First-principles data

1. ordered Al$_{0.5}$Ga$_{0.5}$P$_{0.25}$As$_{0.75}$ (Pmm2, orthorhombic): DFT (PBEsol) V/N 22 Å^3/atom
2. zinc-blende boron monophosphide (F$\bar{4}$3m, cubic): vdW-DF3-opt2 V/N 12 Å^3/atom; vs experimental value: volume 11.68 Å³/atom (diffraction)
3. CaAuGe (P6$_{3}$/mmc, hexagonal): r2SCAN+SOC V/N 22 Å^3/atom; vs experimental value: CaAuGe (Pnma): volume 20.76 Å³/atom (diffraction)
4. Sc$_{2}$S$_{2}$Se (R$\bar{3}$m, rhombohedral): r2SCAN+rVV10+SOC V/N 22 Å^3/atom
5. In$_{3}$AlN$_{3}$P (P3m1, trigonal): MACE-MPA-0 (machine-learned potential) V/N 17 Å^3/atom
6. ordered KNa$_{0.5}$Li$_{0.5}$S$_{0.5}$Se$_{0.5}$ (Pmm2, orthorhombic): vdW-DF-cx V/N 25 Å^3/atom
7. BaZn$_{3}$O$_{4}$ (Cmmm, orthorhombic): MACE-MPA-0 (machine-learned potential) V/N 17 Å^3/atom
8. LiCuAl$_{2}$O$_{4}$ (R$\bar{3}$m, rhombohedral), 2/2 superlattice: DFT (PBEsol) V/N 10 Å^3/atom